Calculated properties

crystal & space group & method & remark & result & experiment \\
\hline
AlB2-type TiB2 & P6/mmm & DFT-PBEsol & - & average volume per atom 8.4 Å³/atom & volume 8.55 Å³/atom (diffraction) \\
scheelite calcium wolframate & - & hybrid DFT (HSE06) & - & average volume per atom 13.2 Å³/atom & volume 13.02 Å³/atom (298 K, diffraction) \\
monoclinic Na$_2$ZnGe$_2$S$_6$ & Cc, #9 & PBE0 & - & E$_{form}$ -0.82 eV/atom & - \\
Cs2AgVS4 & Fddd & AM05 & - & cell parameter a 5.746 Å; b-axis length 14.240 Å; unit cell dimension c 24.613 Å & a = 5.846, b = 13.943, c = 24.241 Å (on the paper's own axes) \\
TlTaS3 & Pnma & BEEF-vdW & - & average volume per atom 24.9 Å³/atom & volume 22.97 Å³/atom (diffraction) \\
B2 nickel monoaluminide & Pm$\bar{3}$m, #221 & vdW-DF3-opt2 & - & cell parameter a 2.876 Å & a = 2.88 Å (B2, kappa-iii precipitate in cast nickel-aluminium bronze) \\
triclinic CsCuS$_6$ & P$\bar{1}$, #2 & hybrid DFT (HSE06) & - & computed lowest direct bandgap 2.43 eV & band gap 2.2 eV \\
tetragonal sodium tetrathioantimonate & P$\bar{4}$2$_1$c, #114 & B3LYP & the highest of several in any direction & LO(Γ) frequency 392 cm⁻¹ & - \\
orthorhombic Ba$_2$BiFeS$_5$ & Pnma, #62 & r2SCAN+D4 & in its own antiferromagnetic order & net magnetization 0.00 Bohr magnetons per atom & - \\
tetragonal manganomanganic oxide (Mn$_3$O$_4$) & I4$_1$/amd, #141 & vdW-DF2 & - & compression modulus 112 GPa & bulk modulus 134 GPa (tetragonal spinel, powder, high-pressure XRD) \\
zinc-blende aluminium antimonide & - & MS2 & - & compression modulus 55 GPa & bulk modulus 58.2 GPa (zincblende) \\
monoclinic disodium hexatitanate (Na$_2$Ti$_6$O$_{13}$) & C2/m, #12 & DFT (r2SCAN) & - & cohesive energy E$_{coh}$ 6.36 eV/atom & - \\
CrVO4-type indium orthovanadate & - & r2SCAN+D3, Reuss's bound, as under hydrostatic pressure & - & compression modulus 81 GPa & bulk modulus 69 GPa (CrVO4-type) \\
BaMn2Sb2 & I4/mmm & vdW-DF3-opt2 & - & longitudinal sound velocity 3.37 km s⁻¹; transverse acoustic velocity 1.84 km s⁻¹; T$_D$ 205 K & Debye temperature 202 K (tetragonal ThCr2Si2-type, calorimetric, heat capacity) \\
hafnium tin carbide MAX phase & - & r2SCAN, corrected for spin-orbit coupling & - & E$_{form}$ -0.83 eV/atom & - \\
hexagonal trisodium antimonide & P6$_3$/mmc, #194 & LAK & - & E$_{form}$ -0.51 eV/atom & formation enthalpy -200 kJ/mol (298 K, thermochemical tables) \\
Sr3Cu2Sc2O5S2 & I4/mmm & PBE+D3 & - & average volume per atom 15.1 Å³/atom & volume 15.42 Å³/atom (diffraction) \\
zinc aluminate spinel & Fd$\bar{3}$m, #227 & vdW-DF2 & without LO-TO splitting & highest optical phonon frequency at Γ 729 cm⁻¹ & highest zone-centre phonon 758 cm⁻¹ (single crystal, Raman) \\
CeSn3 & Pm-3m & DFT-PBE & - & isotropic shear modulus 32.4 GPa; tensile modulus (isotropic) 82.2 GPa; effective isotropic Poisson ratio 0.269; elastic stiffness coefficient c$_{11}$ 88.5 GPa; elastic stiffness coefficient c$_{12}$ 44.8 GPa; elastic stiffness coefficient c$_{13}$ 44.8 GPa & Young's modulus 69 GPa (nanoindentation), C11 81 GPa \\
Na3Li(SO4)2·6H2O & R3c & RPBE & - & average volume per atom 10.9 Å³/atom & - \\
NaV2O5 & Pmmn & r2SCANh & - & cell parameter a 3.580 Å; b-axis length 11.214 Å; unit cell dimension c 4.804 Å & a = 11.316, b = 3.611, c = 4.797 Å (alpha' high-temperature orthorhombic, 300 K, X-ray diffraction, on the paper's own axes) \\
cubic ceric oxide & - & r2SCAN, harmonic & without LO-TO splitting & highest optical phonon frequency at Γ 435 cm⁻¹ & highest zone-centre phonon 465 cm⁻¹ (fluorite) \\
α-hexaboron monoxide & - & vdW-DF2 & - & cell parameter a 5.424 Å; unit cell dimension c 12.352 Å & a = 5.367, c = 12.325 Å \\
α-caesium antimony chloride & P321, #150 & r2SCAN0 & - & E$_{form}$ -1.63 eV/atom & - \\